Calculations on Pb2SnTiO6 (space group P4/mmm) with DFT-PBE yield a cell parameter a of 5.709 Å, a unit-cell edge length c of 4.065 Å, a ρ_calc of 8.485 g/cm3 and an average nearest-neighbor distance ⟨dNN⟩ of 2.164 Å.
Calculations on ideal beta-cristobalite germanium dioxide with DFT-r2SCAN yield a cell parameter a of 7.929 Å, a ρ_calc of 2.788 g/cm3, an average nearest-neighbor distance ⟨dNN⟩ of 1.717 Å and a shortest Ge–X distance (X any atom) of 1.717 Å. In experiments on GeO2 (amorphous, glass), the density is 3.65 g/cm³.
With DFT-PBEsol, we obtain for trigonal ordered Mg₀.₂₅Zn₀.₇₅O (space group P3m1, no. 156) a cell parameter a of 3.251 Å, a unit-cell edge length c of 20.73 Å, a ρ_calc of 4.978 g/cm3, an average nearest-neighbor distance ⟨dNN⟩ of 1.973 Å, a min. Zn–1NN distance of 1.974 Å and a largest Zn–ligand distance in the first coordination shell of 1.986 Å.
With DFT-PBEsol, we obtain for orthorhombic Ni₃Co₂Si₁₀ (space group Immm, no. 71) (uniaxially strained by +2.4% along [010]) a cell parameter a of 3.746 Å, a unit cell dimension b of 5.463 Å, a unit-cell edge length c of 18.72 Å, a ρ_calc of 4.984 g/cm3, an average nearest-neighbor distance ⟨dNN⟩ of 2.303 Å and a min. Si–1NN distance of 2.289 Å.
Calculations on trigonal Al₄Ga₂N₃Sb₃ (space group P3m1, no. 156) (under an applied pressure of 1 GPa) with r²SCAN+rVV10 yield a cell parameter a of 3.112 Å, a unit-cell edge length c of 24.70 Å, a ρ_calc of 5.247 g/cm3, an average nearest-neighbor distance ⟨dNN⟩ of 2.200 Å, a min. N–1NN distance of 1.866 Å and a largest N–ligand distance in the first coordination shell of 2.078 Å.
Calculations on monoclinic ordered Si₀.₅Ge₀.₂₅Sn₀.₂₅ (space group Cm, no. 8) (under biaxial strain of +1% in the (001) plane) with DFT-PBEsol yield a cell parameter a of 21.39 Å, a unit cell dimension b of 4.090 Å, a unit-cell edge length c of 6.671 Å, a ρ_calc of 4.226 g/cm3, an average nearest-neighbor distance ⟨dNN⟩ of 2.444 Å and a min. Ge–1NN distance of 2.389 Å.
With DFT-PBEsol, we obtain for orthorhombic SnZrPb₂O₆ (space group Pmm2, no. 25) (under biaxial strain of +1.2% in the (010) plane) a cell parameter a of 4.158 Å, a unit cell dimension b of 8.114 Å, a unit-cell edge length c of 4.243 Å, a ρ_calc of 8.356 g/cm3, an average nearest-neighbor distance ⟨dNN⟩ of 2.130 Å and a min. Zr–1NN distance of 1.982 Å.
Calculations on tetragonal LiRbGe₂Cl₆ (space group P4/mmm, no. 123) (under an applied pressure of 3 GPa) with DFT-PBE yield a cell parameter a of 5.071 Å, a unit-cell edge length c of 10.19 Å, a ρ_calc of 2.856 g/cm3, an average nearest-neighbor distance ⟨dNN⟩ of 2.733 Å and an avg. NN distance at the Ge site (6 neighbors) of 2.540 Å.
With PBE+D3(BJ), we obtain for NbSnS4 (space group P2/m) (-1.5% uniaxial strain along [010]) a cell parameter a of 5.607 Å, a unit cell dimension b of 3.445 Å, a unit-cell edge length c of 6.464 Å, a ρ_calc of 4.521 g/cm3, an average nearest-neighbor distance ⟨dNN⟩ of 2.491 Å and a min. S–1NN distance of 2.473 Å.
Calculations on tetragonal As₂OTe₂ (space group P4/nmm, no. 129) (under an applied pressure of 6 GPa) with PBE+D3(BJ) yield a cell parameter a of 3.802 Å, a unit-cell edge length c of 13.95 Å, a ρ_calc of 6.934 g/cm3, an average nearest-neighbor distance ⟨dNN⟩ of 2.450 Å, a min. O–1NN distance of 2.189 Å and a largest O–ligand distance in the first coordination shell of 2.189 Å.
With DFT-PBEsol, we obtain for monoclinic ZnHgSeTe (space group P2, no. 3) (under biaxial strain of +1.5% in the (001) plane) a cell parameter a of 7.434 Å, a unit cell dimension b of 4.347 Å, a unit-cell edge length c of 9.468 Å, a ρ_calc of 7.694 g/cm3, an average nearest-neighbor distance ⟨dNN⟩ of 2.556 Å and a min. Zn–1NN distance of 2.417 Å.
With DFT-PBEsol, we obtain for AgCu3O2 (space group Cmce) a cell parameter a of 5.730 Å, a ρ_calc of 6.610 g/cm3, an average nearest-neighbor distance ⟨dNN⟩ of 1.874 Å, a min. Cu–1NN distance of 1.818 Å and a largest Cu–ligand distance in the first coordination shell of 1.818 Å.
With DFT-PBE, we obtain for orthorhombic Au₂Cs₂I₃Cl₃ (space group Fmm2, no. 42) a cell parameter a of 11.47 Å, a unit cell dimension b of 12.30 Å, a unit-cell edge length c of 11.33 Å, a ρ_calc of 4.763 g/cm3, an average nearest-neighbor distance ⟨dNN⟩ of 2.797 Å and a min. Au–1NN distance of 2.334 Å.
Calculations on MoSSe (space group Cm) (+0.5% biaxial strain in the (100) plane) with PBE+D3(BJ) yield a cell parameter a of 25.45 Å, a unit cell dimension b of 3.228 Å, a unit-cell edge length c of 5.586 Å, a ρ_calc of 6.139 g/cm3, an average nearest-neighbor distance ⟨dNN⟩ of 2.444 Å and a min. S–1NN distance of 2.395 Å.
Calculations on tetragonal niobium phosphide (space group I4₁md, no. 109) (under an applied pressure of 5 GPa) with DFT-PBEsol yield a cell parameter a of 3.299 Å, a unit-cell edge length c of 11.15 Å, a ρ_calc of 6.781 g/cm3, an average nearest-neighbor distance ⟨dNN⟩ of 2.497 Å, a min. Nb–1NN distance of 2.497 Å and a largest Nb–ligand distance in the first coordination shell of 2.505 Å. Experimentally, NbP (non-centrosymmetric tetragonal, I41md) at ambient pressure has a = 3.335, c = 11.379 Å (300 K, powder XRD). Experimentally, NbP (β, I41md) at ambient pressure has a density of 6.54 g/cm³ (X-ray).
Calculations on FeIrNi2 (space group Pmm2) (at 12 GPa) with DFT-PBE yield a cell parameter a of 3.563 Å, a unit cell dimension b of 3.626 Å, a unit-cell edge length c of 7.167 Å, a ρ_calc of 13.11 g/cm3, an average nearest-neighbor distance ⟨dNN⟩ of 2.487 Å and a min. Ir–1NN distance of 2.523 Å.
With DFT-PBE, we obtain for trigonal Ti₃Zr₂HfN₆ (space group P3m1, no. 156) a cell parameter a of 3.134 Å, a unit-cell edge length c of 15.26 Å, a ρ_calc of 7.528 g/cm3, an average nearest-neighbor distance ⟨dNN⟩ of 2.191 Å, a min. Hf–1NN distance of 2.225 Å and a largest Hf–ligand distance in the first coordination shell of 2.225 Å.
With DFT-PBEsol, we obtain for trigonal TiSi₃O₈ (space group P3m1, no. 156) (P3m1 ordering, 50% unlike pairs) a cell parameter a of 5.377 Å, a unit-cell edge length c of 8.968 Å, a ρ_calc of 1.924 g/cm3 and an average nearest-neighbor distance ⟨dNN⟩ of 1.628 Å.
Calculations on monoclinic gallium(III) selenide (under biaxial strain of -1.5% in the (001) plane) with DFT-PBEsol yield a cell parameter a of 6.564 Å, a unit cell dimension b of 11.49 Å, a unit-cell edge length c of 6.671 Å, a ρ_calc of 5.240 g/cm3, an average nearest-neighbor distance ⟨dNN⟩ of 2.395 Å and a min. Se–1NN distance of 2.350 Å. Experiment gives Ga2Se3 (Cc) a = 6.66 Å (diffraction structure determination, on the paper's own axes).
Calculations on Cr3Mn3As2 (space group C2) with DFT-PBE yield a cell parameter a of 13.10 Å, a unit cell dimension b of 4.723 Å, a unit-cell edge length c of 9.267 Å and a lattice angle β of the conventional cell of 134.8 degrees.
Calculations on monoclinic AlGaYN₃ (space group Cm, no. 8) (uniaxially strained by +0.75% along [001]) with DFT-PBE yield a cell parameter a of 5.847 Å, a unit cell dimension b of 10.24 Å, a unit-cell edge length c of 5.269 Å, a ρ_calc of 4.793 g/cm3, an average nearest-neighbor distance ⟨dNN⟩ of 1.983 Å and a min. N–1NN distance of 1.901 Å.
With DFT-PBEsol, we obtain for Ga4AsSb3 (space group R3m) a cell parameter a of 4.252 Å, a unit-cell edge length c of 83.06 Å, a ρ_calc of 5.508 g/cm3 and an average nearest-neighbor distance ⟨dNN⟩ of 2.571 Å.
With PBE+U, we obtain for colquiriite-type FeCaLiF₆ a cell parameter a of 5.192 Å and a unit-cell edge length c of 9.906 Å. When it is measured, a = 5.128, c = 9.767 Å (LiCaAlF6 type).
With DFT-PBE, we obtain for wurtzite ZnO (space group P63mc) a cell parameter a of 3.287 Å, a unit-cell edge length c of 5.305 Å, a ρ_calc of 5.444 g/cm3, an average nearest-neighbor distance ⟨dNN⟩ of 2.003 Å, a min. Zn–1NN distance of 2.003 Å and a largest Zn–ligand distance in the first coordination shell of 2.011 Å. When it is measured, a = 3.25 Å (wurtzite, bulk) and the density is 5.606 g/cm³ (bulk).
Calculations on Ta2Nb3N5 (space group Cm) (-2% biaxial strain in the (001) plane) with DFT-PBE yield a cell parameter a of 12.39 Å, a unit cell dimension b of 2.898 Å, a unit-cell edge length c of 5.953 Å, a ρ_calc of 11.09 g/cm3, an average nearest-neighbor distance ⟨dNN⟩ of 2.193 Å and a min. Nb–1NN distance of 2.195 Å.
With rev-vdW-DF2, we obtain for trigonal Sn₂VSe₆ (space group P-3m1, no. 164) a cell parameter a of 3.755 Å, a unit-cell edge length c of 17.79 Å, a ρ_calc of 5.827 g/cm3 and an average nearest-neighbor distance ⟨dNN⟩ of 2.668 Å.
Calculations on PbSnO3 (space group Amm2) with DFT-PBEsol yield a cell parameter a of 4.069 Å, a unit cell dimension b of 5.781 Å, a unit-cell edge length c of 5.830 Å, a ρ_calc of 9.056 g/cm3 and an average nearest-neighbor distance ⟨dNN⟩ of 2.098 Å. Experimentally, PbSnO3 (phase not stated) has a density of 8.1 g/cm³.
Calculations on K2TaNbO6 (space group P4/mmm) (at 10 GPa) with DFT-PBE yield a cell parameter a of 3.959 Å, a unit-cell edge length c of 7.916 Å, a ρ_calc of 5.998 g/cm3 and an average nearest-neighbor distance ⟨dNN⟩ of 2.139 Å.
Calculations on tetragonal VZrTe₈ (space group P422, no. 89) (uniaxially strained by +0.5% along [110]) with DFT-PBEsol yield a cell parameter a of 6.446 Å, a unit-cell edge length c of 6.881 Å, a ρ_calc of 6.755 g/cm3, an average nearest-neighbor distance ⟨dNN⟩ of 2.828 Å, a min. Te–1NN distance of 2.816 Å and a largest Te–ligand distance in the first coordination shell of 2.936 Å.
Calculations on monoclinic AlGa₂N₃ (space group Cm, no. 8) (under biaxial strain of -4.5% in the (100) plane) with DFT-PBE yield a cell parameter a of 12.06 Å, a unit cell dimension b of 3.044 Å, a unit-cell edge length c of 7.228 Å, a ρ_calc of 5.372 g/cm3, an average nearest-neighbor distance ⟨dNN⟩ of 1.892 Å and a min. N–1NN distance of 1.868 Å.
With DFT-PBE, we obtain for orthorhombic Sn₂InAg₅ (space group Pmm2, no. 25) a cell parameter a of 4.873 Å, a unit cell dimension b of 6.384 Å, a unit-cell edge length c of 5.314 Å, a ρ_calc of 8.955 g/cm3, an average nearest-neighbor distance ⟨dNN⟩ of 2.992 Å and a min. In–1NN distance of 3.001 Å.
Calculations on tetragonal ordered Si₀.₅Sn₀.₅ (space group I-4m2, no. 119) with DFT-PBEsol yield a cell parameter a of 5.299 Å, a unit-cell edge length c of 2.990 Å, a ρ_calc of 5.806 g/cm3, an average nearest-neighbor distance ⟨dNN⟩ of 2.753 Å, a min. Sn–1NN distance of 2.753 Å and a largest Sn–ligand distance in the first coordination shell of 2.990 Å.